DFT results

compound, space group, case, functional, remark, magnetic moment [Bohr magnetons per atom], expt.
LaFePtSn2, I-4m2, -, PBEsol, -, 0.52, -
V4Ni4SnSi3, P-43m, -2.4% uniaxial strain along [111], LDA, -, 0.30, -
Cs5KFe2O5, Cm, -, r2SCAN, -, 0.00, -
Pb2FeTaO6, P4/mmm, +3.6% shear strain between [110] and [001], PBE+U, not the ground state, 0.50, -
Co2NiIn, I4/mmm, +1.2% biaxial strain in the (001) plane, r2SCAN, -, 0.97, -
FeCoPt, I4mm, on the lattice of FeCoNi, WC, -, 0.77, -
NiFe, P-6m2, -, r2SCAN+rVV10, -, 1.69, "Fe0.5Ni0.5 (alloy, Fm-3m): saturation moment per atom 1.65 μB (magnetisation)"
TiTa2NbCo8, R3m, -0.8% uniaxial strain along [0001], r2SCAN+rVV10, -, 0.91, -
Mo2IrCo, P3m1, +1% equibiaxial strain in (0001), PBEsol, -, 0.16, -
MnTiCl6, -, "free-standing 2D crystal, both in-plane lattice constants changed by +2.4%", PBEsol, -, 0.62, -
CdCl2-type nickel iodide, -, -, PBE, not the ground state, 0.67, -
CsCl-type GdAg, Pm-3m, -, r2SCAN+rVV10, -, 3.81, -
CoFe, Amm2, -1.2% equibiaxial strain in (100), PBEsol, -, 2.12, "unstrained CoFe (CsCl type (B2), Pm-3m): saturation moment per atom 2.35 μB (atomically ordered)"
Gd4Co4Ge7, I4/mmm, -, PBE+U, -, 1.92, -
MnNiO2, P4/mmm, -, r2SCAN, -, 1.65, -
GdY, R-3m, -, PBE, not the ground state, 3.64, -
SrMgVO4, I4mm, at 15 GPa, PBE, -, 0.12, -
Bi2AlFeO6, R3, on the lattice of Bi2RuFeO6, PBE, -, 0.50, -
Co3PtSiGe, Pm, on the lattice of Co3NiSiGe, revPBE, -, 0.27, -
MnFeC2O6, R-3, +3% equibiaxial strain in (0001), LDA+U, -, 0.10, -
Ti8BiO7, Cmmm, -, PBE, -, 0.04, -
W3VS2Se6, P3m1, -, PBE+D3(BJ), -, 0.07, -
GdLaPd4, F-43m, +2% biaxial strain in the (001) plane, PBEsol, -, 1.17, -
Fe2Ni4GeSi, P4/mmm, +2% biaxial strain in the (001) plane, LDA, -, 0.65, -